Calculated properties

Q: What does PBE give for hexagonal strontium manganite in P6$_3$/mmc, No. 194 ((0001) in-plane biaxial strain of -4.5%) (remark: not the ground state)?
A: The strain normal to the (0001) plane is 2.421 %.

Task: estimate the PBE+U result for CsKMnF$_6$ in Cmcm, No. 63.
Answer: lattice constant a 5.874 Å, lattice constant b 15.44 Å and lattice constant c 7.075 Å

Q: What does PET-OMAD-S (machine-learned potential) give for CoNiAl$_2$ in P4/mmm, No. 123?
A: The lowest optical phonon at the zone centre (negative if imaginary) is 181.0 cm⁻¹.

Q: What does WC give for CaSnPbCl$_6$ in P312, No. 149 (remark: doubtful)?
A: The hole mass (harmonic mean over directions) is 0.876 m_e.

Task: estimate the revTPSS result for MnSbO$_3$ in R3m, No. 160 ((0001) in-plane biaxial strain of -3%).
Answer: net moment 0.8 μB/atom

Task: estimate the r2SCAN result for LaNiGa$_2$ in Cmmm, No. 65 (pressurized to 12 GPa).
Answer: lattice constant a 4.083 Å, lattice constant b 17.09 Å, lattice constant c 4.064 Å, density 7.896 g/cm³, mean distance to the nearest neighbour 2.547 Å and shortest distance from La to its first shell of neighbours 3.109 Å

Q: What does PBEsol give for Be$_3$ZnO$_3$S in Pm, No. 6?
A: The mean electron mass is 0.42 m_e.

Q: What does PBEsol give for HfVO$_4$ in P$\bar{4}$2$_1$m, No. 113 (ε$_{biax}$ = +2% in the (001) plane, all other strains zero)?
A: The net moment is 0.2 μB/atom.

Task: estimate the PBE result for a 2D slab of W$_2$Se$_3$Te (uniaxially strained in-plane by +2.25%, normal to a shortest lattice vector) (remark: doubtful: the k-points may have missed a band edge, or a crossing of bands).
Answer: mean electron mass 0.35 m_e

Q: What does rSCAN give for perovskite KTO (ε$_{biax}$ = +2% in the (001) plane, all other strains zero)?
A: The calculated smallest direct gap is 3.117 eV.
Measurements on unstrained KTaO3 (Pm-3m) find a smallest direct gap of 4.35 eV (single crystal, spectroscopic ellipsometry).

Task: estimate the PBEsol result for GdAuSn in F$\bar{4}$3m, No. 216.
Answer: shear modulus (Hill average) 41.11 GPa, Young's modulus (Hill average) 106.6 GPa, elastic constant C11 139.1 GPa, elastic constant C12 61.31 GPa, elastic constant C44 42.66 GPa and largest spin moment on one atom 6.804 μB

Q: What does WC give for HfNb$_7$N$_8$ in Cmmm, No. 65?
A: The volume is 11 Å³/atom.

Q: What does PBEsol give for Ag$_3$Cu$_3$Sn$_2$ in Pmm2, No. 25 (+4.5% [010]/[001] shear strain)?
A: The density of states within about 0.2 eV of the Fermi level is 0.286 states/eV per atom.

Task: estimate the PBE result for MgZnO$_2$ in Pm, No. 6.
Answer: lattice constant a 5.259 Å, lattice constant b 3.040 Å, lattice constant c 7.427 Å, density 5.105 g/cm³, mean distance to the nearest neighbour 2.129 Å and β of the conventional cell 90.02 °

Q: What does GFN1-xTB (tight binding) give for Mo$_2$S$_3$Se in Pmm2, No. 25 (remark: doubtful: it relaxed to a cell whose proportions differ from the given one's by over 8%)?
A: The mean electron mass is 0.81 m_e.

Task: estimate the PBE+D4 result for Sr2AlSbO6 in Fm-3m (+1.5% uniaxial strain along [110]).
Answer: hole mass (harmonic mean over directions) 0.980 m_e, energy relative to the unstrained cell 2.208 meV/atom and uniaxial stress, positive in tension 3.840 GPa